compound	symmetry	case	theory	remark	highest Γ-point phonon frequency [cm⁻¹]	lab value
copper gold telluride CuAuTe₂	P3m1, trigonal	-	DFT (PBEsol)	without LO-TO splitting	190	-
La-Ir-Ga compound La₂Ir₃Ga	R3̄m, rhombohedral	-	PET-OMat-S (machine-learned potential)	without LO-TO splitting	230	-
ordered Mg₀.₂₅Hg₀.₇₅S	C2/m, monoclinic	-	LC-ωPBE	without LO-TO splitting	383	-
Mg₇S₂Se₃Te₂	R3m, rhombohedral	-	PET-OMAD-S (machine-learned potential)	without LO-TO splitting	370	-
zincblende BP	-	[110] axis strained uniaxially by +1%	BLYP	without LO-TO splitting	774	unstrained BP (zinc blende, F-43m): highest zone-centre phonon = 794 cm⁻¹ (300 K, Raman scattering)
barium silver gallium germanide BaAg₂GaGe	I4mm, tetragonal	-	DFT (PBEsol)	without LO-TO splitting	186	-
barium silver silicide Ba₂AgSi	R3m, rhombohedral	-	HSE06 hybrid DFT	without LO-TO splitting	226	-
CsICl₂	P6₃/mmc, hexagonal	same cell size and shape as RbICl₂	r2SCAN meta-GGA	without LO-TO splitting	293	-
niobium molybdenum silicide NbMo₂Si₆	C222, orthorhombic	(001) in-plane biaxial strain of +1%	DFT (PBEsol)	without LO-TO splitting	423	-
Sc-Pt-Cu compound ScPt₂Cu	I4/mmm, tetragonal	-	PET-MAD-S 1.6 (machine-learned potential)	without LO-TO splitting	245	-
sodium gallium iodide NaGaI₄	I4̄, tetragonal	-	DFT (PBEsol)	without LO-TO splitting	219	-
lithium titanium fluoride Li₂TiF₆	P3̄1m, trigonal	-	HSE06 hybrid DFT	without LO-TO splitting	610	-
yttrium silver gold telluride Y₂AgAuTe	P6̄m2, hexagonal	at a pressure of 6 GPa	HISS	without LO-TO splitting	212	-
titanium niobium cobalt silicide TiNbCoSi₂	I4̄m2, tetragonal	at a pressure of 7.5 GPa	HSE06 hybrid DFT	without LO-TO splitting	600	-
ordered Ga₀.₄Al₀.₆P₀.₆As₀.₄	R3m, rhombohedral	-	r2SCAN meta-GGA	without LO-TO splitting	455	-
Cd-Au-Al compound CdAu₂Al	Cm, monoclinic	-	DFT (PBEsol)	without LO-TO splitting	233	-